formula, space group, system, experimental value, functional, result
Ag1 Cl2 Cu1, #156, +1.2% biaxial strain in the (0001) plane, -, AM05, softest optical mode frequency at q = 0 (negative if unstable) 25.41 cm⁻¹
Al2 Cu2 Hf1 O8 Sn1, #44, -, -, SevenNet-l3i5 (machine-learned potential), softest optical mode frequency at q = 0 (negative if unstable) 46.55 cm⁻¹
Pb1 Si6 Sn1, #160, -, -, LDA, softest optical mode frequency at q = 0 (negative if unstable) 48.29 cm⁻¹
germanium-II, -, -, -, PET-MAD-S 1.6 (machine-learned potential), softest optical mode frequency at q = 0 (negative if unstable) 81.81 cm⁻¹
Hf1 Ni1 Si1, #216, "+2.25% uniaxial strain along [001], other dimensions held", -, RPBE, softest optical mode frequency at q = 0 (negative if unstable) 225.8 cm⁻¹
alpha-calcium fluoride, -, -, "electronic permittivity 2.05 (fluorite, 300 K, FT-IR reflectivity and transmittance with Lorentz fit)", r²SCAN, softest optical mode frequency at q = 0 (negative if unstable) 260.9 cm⁻¹; average electronic part of the relative permittivity 2.192
antifluorite lithium telluride, -, "+2.25% uniaxial strain along [001], other dimensions held", -, rSCAN, softest optical mode frequency at q = 0 (negative if unstable) 237.0 cm⁻¹
La2 Lu1 O6 Y1, #156, -, -, GGA-PBEsol, softest optical mode frequency at q = 0 (negative if unstable) 66.80 cm⁻¹
tungsten diselenide, #136, -, -, LDA, softest optical mode frequency at q = 0 (negative if unstable) -54.15 cm⁻¹
ordered GaP0.4As0.4Sb0.2, #160, -, -, SevenNet-0 (machine-learned potential), softest optical mode frequency at q = 0 (negative if unstable) 35.37 cm⁻¹
Al2Co, I4/mmm, -, -, GGA-PBE, softest optical mode frequency at q = 0 (negative if unstable) 225.3 cm⁻¹
hexagonal close-packed yttrium, -, -, -, LDA, softest optical mode frequency at q = 0 (negative if unstable) 85.17 cm⁻¹